Simulation summary

Crystal  Symmetry  Case  Functional  Remark  Calculated min. direct gap [eV]  experiment
Mg$_{3}$BN$_{3}$  P4/mmm  (001) plane strained biaxially by +2%  HSE06 hybrid DFT  -  1.292  -
cubic perovskite KTaO$_{3}$  -  -  HSEsol  -  4.193  smallest direct gap = 4.35 eV (single crystal, spectroscopic ellipsometry)
RbKZn2P2  P-3m1  -  LDA (VWN)  -  0.581  -
NaBa$_{2}$TlI$_{6}$  R3  -  r2SCAN meta-GGA  -  4.179  -
BeCdO2  I-42d  +2% uniaxial strain along [100], other dimensions held  r2SCAN meta-GGA  -  1.924  -
Cs$_{3}$FBr$_{2}$  P$\bar{3}$m1  -  DD-r²SCANH  -  7.426  -
Mg2SeTe  R-3m  -0.8% biaxial strain in the (0001) plane  PBEsol+D3(BJ)+SOC  doubtful: the gap is so narrow that the bands may be crossed or inverted  0.964  -
In$_{2}$TeS$_{4}$  C2/m  under biaxial strain of -2.25% in the (001) plane, other dimensions fixed  RS-DDH  -  2.164  -
LaAlTe$_{2}$  Pm  -  SCAN0  -  1.625  -
BaSrTa2N2S4  I4mm  -  HISS  -  1.155  -
Mg$_{2}$GaPN$_{4}$  Pmn2$_{1}$  (001) plane strained biaxially by -1.6%  M05  -  5.482  -
Zn$_{2}$SCl$_{2}$  P$\bar{3}$m1  -  DFT-LDA  -  1.859  -
SiC  P$\bar{6}$m2  -  DFT-LDA  -  1.772  SiC (3C, F-43m): smallest direct gap = 6.0 eV (298 K)
ordered In$_{0.2}$Al$_{0.8}$N  Imm2  (001) plane strained biaxially by -2%  BLYP+D3  -  2.511  In0.2Al0.8N (alloy, P63mc): band gap = 4.24 eV (film, along c, 300 K, spectroscopic ellipsometry)
ScAs3S6  R3m  -  DD-r²SCANH  -  1.484  -
CsSrScI6  P312  -  DFT (PBEsol)  -  2.661  -